DFT results

formula, symmetry, experiment, method, result
BeCN2, Cmc21, -, the RPA on formation and cohesion (on r2SCAN's orbitals), formation energy in the random phase approximation -0.52 eV per atom; cohesive energy E_coh from ACFDT-RPA 5.48 eV per atom
MoN2 (molybdenum dinitride), R3m, -, r²SCAN, volume per atom 12.5 Å^3/atom
BaSn2, P-3m1, "volume 34.65 Å³/atom (293 K, diffraction)", r²SCAN, volume per atom 35.9 Å^3/atom
AlVBO4, Imma, -, r²SCAN, modulus of rigidity 168 GPa; E 414 GPa
CaTiO, P-3m1, -, r²SCAN, magnetic moment per atom 0.00 μ_B/atom
AgSbTe, P21/c, -, r2SCAN+rVV10, heat of formation -0.04 eV per atom
GeTaSe4, Pnnm, -, r2SCAN+rVV10, heat of formation -0.57 eV per atom
GdFe3B2, P6/mmm, -, r²SCAN, volume per atom 11.6 Å^3/atom